Simulation summary

crystal & space group & case & method & remark & theoretical bandgap energy [eV] & experimental value \\
\hline
hexagonal lanthanum oxysulfide & - & (101̄1) surface, slab thickness = 9.3 Å & PBEsol & - & 2.87 & - \\
Sb2SeTe2 & R3m & sheet, 3 layers & HSE06@PBE & - & 0.31 & bulk Sb2SeTe2 (alloy, R-3m): band gap = 0.42 eV (98 K, FTIR) \\
wurtzite boron phosphide & - & - & AM05 & - & 0.92 & BP (F-43m): band gap = 2.0 eV (300 K) \\
GaAlSe₃ & Cc & (0 1 0) surface, slab thickness = 10.3 Å & HSE06@PBE & - & 2.58 & - \\
InGaP₂ & Pmn2₁ & - & PBE & - & 1.06 & Ga0.5In0.5P (alloy, F-43m): band gap = 1.98 eV \\
AlB₂N₃ & Cc & (0 1 0) surface, slab thickness = 8.0 Å & HSE06@PBE & - & 3.75 & - \\
GeCSi₁₀ & Cm & - & PBE0@PBE & - & 1.51 & - \\
2H-lead iodide & - & 2D sheet, 1 layer thick & r²SCAN+rVV10 & - & 2.94 & bulk PbI2 (P-3m1): band gap = 2.4 eV \\
MoCr2Ge6 & C222 & - & r2SCAN & - & 0.21 & - \\
NbS2Br2 & C2/m & - & HSE06 & - & 2.31 & - \\
PbCdSnTeSe₂ & Cm & - & r2SCAN & doubtful: the gap is so narrow that the bands may be crossed or inverted & 0.14 & - \\
zinc-blende aluminum nitride & - & - & GW (G₀W₀@PBE) & - & 4.78 & band gap = 5.34 eV (zincblende) \\
B6N3AsP2 & P31m & (10-10) surface, 4.3 Å film & PBE & - & 0.00 & - \\
Pd₃PtS₄ & Fmmm & - & PBE0 & doubtful & 1.61 & - \\
ScGaAl₆N₈ & F4̄3m & - & HSE06 & - & 4.62 & - \\
β-silicon nitride & - & (0001) surface, slab thickness = 7.3 Å & HSE06@PBE & - & 3.35 & bulk Si3N4 (amorphous): band gap = 5.0 eV (stoichiometric) \\